First-principles data

Y3ScCu4 (Im-3m), -0.5% isotropic strain within the (111) plane by SevenNet-0 (machine-learned potential) => volume 20.0 Å³/atom
WMo3S4Se4 (P3m1), uniaxial [11-20] strain of +3% by PET-MAD-S 1.6+D3(BJ) (machine-learned potential) => volume 19.6 Å³/atom
Sr2N (R-3m), uniaxial [0001] strain of +1.6% by WC => volume 28.3 Å³/atom
Fe2PtNi5 (Pmmm) by EAM (force field) => volume 11.3 Å³/atom
ordered Ga2S1.5Te1.5 (C2/m), under an applied pressure of 3 GPa by r2SCAN+D3(BJ) => volume 22.0 Å³/atom
HfWO4 (P2_1/c), uniaxial [010] strain of +0.5% by LDA => volume 11.6 Å³/atom
BaCd2P2 (P-3m1) by PET-OMat-S (machine-learned potential) => volume 26.2 Å³/atom
Pt2CuAl6 (P-3m1) by GGA-PBEsol => volume 16.6 Å³/atom
ScBi3O6 (P-3m1) by MACE-MPA-0 (machine-learned potential) => volume 16.7 Å³/atom
MnZn (Pm-3m) by WC => volume 12.7 Å³/atom [experimental value: volume = 14.47 Å³/atom (diffraction)]
Li4V3Cr5O16 (Cm) by PBE+U => volume 10.2 Å³/atom
wurtzite GaAs (P6_3mc) by LDA => volume 22.2 Å³/atom [experimental value: GaAs (F-43m): volume = 22.59 Å³/atom (diffraction)]